In experiments on SnS2 (P-3m1), the static permittivity is 17.8 (in the basal plane). With r²SCAN+rVV10, we obtain for 2H-SnS2 (P-3m1) a static k value of 13.1.
With PBE+D3, we obtain for NbTaO₅ (No. 31) a static k value of 28.4.
When MoO3 (Pnma) is measured, the static permittivity is 17 (at 1 kHz). With r²SCAN+rVV10, we obtain for beta′-MoO3 (P21/c) a static k value of 18.6.
Calculations on MgB12C2 (Imma) with r²SCAN yield a static k value of 11.7.
Calculations on huntite-type YGa3(BO3)4 (R32) with r²SCAN yield a static k value of 14.6.
With r²SCAN, we obtain for GeSi₂O₆ (No. 5) a static k value of 4.9.
Calculations on Dy3AgGeS7 (P63) with r²SCAN yield a static k value of 15.9.
With r²SCAN+rVV10, we obtain for Ag₂SrBr₄ (No. 97) a static k value of 9.6.
With PBEsol, we obtain for NbO₄Cl (No. 4) a static k value of 42.5.
With r²SCAN, we obtain for NbNa₃O₄ (No. 1) a static k value of 10.2.
With r²SCAN, we obtain for TlTiSbO6 (P312) a static k value of 22.9.
Calculations on PbLuCuS3 (Cmcm) with r²SCAN+rVV10 yield a static k value of 72.3.